KLi3B4O8 (R-3): calculated and measured properties

Volume
- calculated, DFT-r2SCAN: 10.04 Å³/atom
- experiment: 10.05 Å³/atom (296 K, diffraction)